First-principles data

In the lab, Ba2LaNbO6 (C2/m) shows a volume of 16.10 Å³/atom (diffraction). With RPBE, we obtain for Ba2LaNbO6 [Fm-3m] a volume of 17.2 Å³/atom.
Measurements on TaNi2 (I4/mmm) at ambient pressure find a volume of 13.23 Å³/atom (diffraction). Calculations on C11b TaNi₂ (under 15 GPa pressure) with GGA-PBE yield a volume of 12.4 Å³/atom.
With GGA-PBE, we obtain for a free-standing 2D crystal of MoTe₂ (both in-plane lattice constants changed by -2.4%) (remark: without LO-TO splitting) a top optical phonon of 288 cm-1.
Measurements on Na2CdPb (F-43m) find a volume of 25.22 Å³/atom (diffraction). Calculations on Na₂CdPb [No. 216] with GGA-PBEsol yield a volume of 24.6 Å³/atom.
Calculations on orthorhombic PtSi [No. 62] (+4.5% [001]/[100] shear strain) with r²SCAN yield a density of states within about 0.2 eV of the Fermi level of 0.222 states/eV per atom.
With GGA-PBEsol, we obtain for MgIn₂GeO₆ [No. 146] (remark: doubtful) a hole mass (harmonic mean over directions) of 1.838 m_e.
With PBE+D3(BJ), we obtain for ordered Mg₀.₅Zn₀.₅O [No. 115] (under biaxial strain of -0.8% in the (110) plane) a mean electron mass of 0.27 m_e.
With SevenNet-l3i5 (machine-learned potential), we obtain for Li₂BiSbTe₄ [No. 51] a lowest optical phonon at the zone centre (negative if imaginary) of -116.3 cm⁻¹.
Calculations on ordered Sc₀.₈₇₅Al₀.₁₂₅N [No. 10] with PET-OMat-S (machine-learned potential) yield a bulk modulus of 197 GPa.
With PET-OMat-S (machine-learned potential), we obtain for NiAg₂ [No. 71] a shear modulus (Hill average) of 31.86 GPa, a Young's modulus (Hill average) of 87.44 GPa, a Poisson's ratio (Hill average) of 0.372, a longitudinal speed of sound in a polycrystal of 3.973 km/s, a transverse speed of sound in a polycrystal of 1.793 km/s and an elastic Debye temperature of 242.3 K.
Calculations on AlBN₂ [No. 25] with optB88-vdW yield a computed band gap of 3.09 eV.
With WC, we obtain for LaYO₃ [No. 156] (under 7.5 GPa pressure) a computed band gap of 4.04 eV.
With DFT-LDA, we obtain for ordered Sc₀.₂₅Al₀.₇₅N [No. 215] an energy of formation of -1.73 eV/atom.
With MACE-MPA-0+D3(BJ) (machine-learned potential), we obtain for W3MoSe8 [Imm2] (+1.6% biaxial strain in the (010) plane) an energy relative to the unstrained cell of 7.123 meV/atom and a mean in-plane stress, positive in tension of 3.376 GPa.
With vdW-DF-cx, we obtain for ordered AlP₀.₂₅As₀.₅Sb₀.₂₅ [No. 38] a hole mass (harmonic mean over directions) of 0.232 m_e.
Calculations on a free-standing 2D crystal of GaSe (both in-plane lattice constants changed by +4%) with DFT-LDA yield an ionization energy of 5.87 eV.
With r²SCAN, we obtain for TaHf₂VC₂ [No. 8] (remark: doubtful: it includes the strain energy of another functional's geometry) an energy of formation of -0.64 eV/atom.
In the lab, unstrained TiC (Fm-3m) shows a volume of 10.13 Å³/atom (diffraction). With PET-OMat-S (machine-learned potential), we obtain for TiC [No. 194] (under biaxial strain of +1% in the (101̄0) plane) a volume of 12.3 Å³/atom.
Calculations on CrNiO₂ [No. 156] with GGA-PBE (remark: doubtful) yield a density of states within about 0.4 eV of the Fermi level of 0.668 states/eV per atom and a spin polarisation near the Fermi level of -40.86 %.
Calculations on VP2 [P6/mmm] with DFT-LDA yield a density of states within about 0.2 eV of the Fermi level of 0.930 states/eV per atom.
In the lab, unstrained Mg2SiO4 (Pnma) shows a volume of 10.37 Å³/atom (diffraction). With GGA-PBE, we obtain for forsterite (Mg₂SiO₄) (uniaxial [100] strain of +1.5%) a volume of 10.8 Å³/atom.
With HSE06@PBE, we obtain for GaAlB2N4 [P3m1] (-4.5% biaxial strain in the (0001) plane) a computed smallest direct gap of 2.820 eV.
Calculations on t-ZrO₂ with GGA-PBE (remark: doubtful) yield a hole mass (harmonic mean over directions) of 1.595 m_e.
In the lab, unstrained CuInSe2 (chalcopyrite, I-42d) shows a = 5.782, c = 11.564 Å and a density of 5.89 g/cm³. Calculations on chalcopyrite CuInSe₂ [No. 122] (uniaxial [001] strain of -3%) with GGA-PBE yield a lattice constant a of 5.939 Å, a lattice constant c of 11.46 Å, a density of 5.529 g/cm³, a mean distance to the nearest neighbour of 2.492 Å, a shortest distance from Se to its first shell of neighbours of 2.439 Å and a longest distance from Se to its first shell of neighbours of 2.653 Å.